According to LDA, NbHf2Zr3N6 [#156] has a calculated band gap of 0.0 eV.

At the GGA-PBEsol level, MnCuPtAu [Pmmm] (on the lattice of MnIrPtAu) shows a calculated band gap of 0.0 eV.

According to r2SCANh, zinc-blende CdTe [#216] has a calculated band gap of 1.6 eV. Experimentally, it has a band gap of 1.45 eV (bulk).

At the rMS-RPBEl level, zinc-blende InP (sheared by +3.6% between the [110] and [001] axes) shows a calculated band gap of 0.7 eV. Experimentally, unstrained InP (sphalerite, F-43m) has a band gap of 1.35 eV (at Γ).

According to HSE, PbCaAg2Br6 [#146] (cell parameters taken from Na2CaPbBr6) has a calculated band gap of 3.9 eV.

According to rev-vdW-DF2, AlB2N3 [#8] (+1% (001) biaxial strain) has a calculated band gap of 2.7 eV.

At the HSE level, Zn2LaBaSi2 [#164] (-1% (0001) biaxial strain) shows a calculated band gap of 0.0 eV.

According to HISS+SOC, AlInAsSb [#25] (-1.2% strain applied along the [010] axis) has a calculated band gap of 1.1 eV.

According to r2SCAN-L, Zr2N2Te [#194] (P = 5 GPa) has a calculated band gap of 0.0 eV.

At the HSE level, GeZr2TiO8 [#35] shows a calculated band gap of 3.9 eV.

At the HSEsol level, VYO4 [#141] shows a calculated band gap of 4.4 eV. In experiments on it, the band gap is 3.8 eV (zircon, single crystal, optical absorption and reflectance).

At the r2SCAN+D3(BJ) level, CdScLaMg [#216] (-1% strain applied along the [100] axis) shows a calculated band gap of 0.0 eV.

At the HSE level, Th2NiMgN4 [#25] (sheared by +3% between the [001] and [100] axes) (remark: doubtful) shows a calculated band gap of 0.9 eV.

At the AM05 level, ordered HgS0.8Se0.2 [#139] shows a calculated band gap of 0.0 eV.

According to HSE, SrCuAgSiSSe3 [P1] has a calculated band gap of 1.7 eV.

According to LAK, MoFr2OI5 [#107] (remark: not the ground state) has a calculated band gap of 1.2 eV.

At the AM05 level, Ga2V2Y [#139] (P = 20 GPa) shows a calculated band gap of 0.0 eV.

According to r2SCAN+D3(BJ), Pt6VTa [#65] (+1.6% (001) biaxial strain) has a calculated band gap of 0.0 eV.

According to r2SCAN+D3(BJ), TaAlO4 [#12] has a calculated band gap of 4.7 eV.

According to HSE06+D3, SrTe2O6 [R3] has a calculated band gap of 4.6 eV.

According to HSE, Cd2Zn3S2Te3 [R3m] has a calculated band gap of 0.9 eV.

According to HISS, Zn2RuLa3 [#123] (-1.6% (001) biaxial strain) has a calculated band gap of 0.0 eV.

At the M05 level, ZrGeSiN4 [Imma] shows a calculated band gap of 2.4 eV.

According to HSE, InZn3ScO6 [#160] (cell parameters taken from ScZn3GaO6) has a calculated band gap of 2.2 eV.